crystal; space group; system; lab value; functional; cell volume per atom [Å^3/atom]
Ag2NbO3; P4/mmm; -; -; r²SCAN; 15.7
LaNb₃Ga₂B₄; #187; -; -; r²SCAN; 13.8
Sr₃Ca₂O₅; #166; -; -; r²SCAN; 15.8
TbTe (terbium monotelluride); #129; -; TbTe (Fm-3m): volume 28.51 Å³/atom (diffraction); r²SCAN; 29.2
Zn2Nb2Se5; P1; -; -; r²SCAN+rVV10; 21.5
YNiNbO₅; #15; -; -; r²SCAN+U; 11.6
Pd₂TiO₆; #136; -; -; r²SCANh; 10.4
KMn₂S₂; #139; -; -; r²SCAN+rVV10; 20.2
BiScTe₃; #62; -; -; r²SCAN+rVV10; 32.9
Ca₃La₂N₄; #9; -; -; r²SCAN; 19.5
NiAs-type VS; P63/mmc; no spin; VS (P63/mmc): volume 14.21 Å³/atom (diffraction); r²SCAN; 13.2
W₃O₅; #62; -; -; r²SCAN; 12.8
LaY2H6; Immm; -; -; r²SCAN; 12.8
Al₃Si; #11; -; -; r²SCAN; 17.9
NaSc₃Ti₅V₆N₁₅; #5; -; -; PBEsol; 9.4
Ge₃C₃Sb₂; #156; -; -; r²SCAN+rVV10; 21.4
Sb₂F₅; #4; -; -; r²SCAN+rVV10; 16.5
Ag₃NiNbO₅; #12; -; -; r²SCAN+U; 12.5
BaMn₂P₂; #139; -; volume 21.29 Å³/atom (diffraction); r²SCAN+rVV10; 20.9
LuCuO₃; #178; -; -; r²SCAN+U; 11.9
MgPdInSb₃; #156; -; -; r²SCAN+rVV10; 26.7
Li₈TiP₄; #105; -; -; r²SCAN; 15.7
FeReF7; Fmmm; -; -; r²SCAN+U+rVV10; 14.1
LaBiFe2O6; R3; -; -; r²SCAN; 12.2
BiScO₄; #13; -; -; r²SCAN; 12.6
LaHf₃As₄; #194; -; -; r²SCAN+rVV10; 21.7
FeCoGe₂; #65; -; -; r²SCAN; 14.0
AgGaS₂ (silver gallium sulfide); #227; -; AgGaS2 (I-42d): volume 21.15 Å³/atom (diffraction); r²SCAN; 17.6
Cu₃IrO₅; #2; -; -; r²SCAN; 11.1
SiP2O7; P63/m; -; SiP2O7 (P21/c): volume 11.01 Å³/atom (diffraction); r²SCAN; 11.6
Ti₃O₅ (trititanium pentoxide); #8; -; Ti3O5 (Cmcm): volume 10.77 Å³/atom (diffraction); r²SCAN+U; 11.8
Mo₂Si₂O₇; #43; -; -; r²SCAN+U; 11.7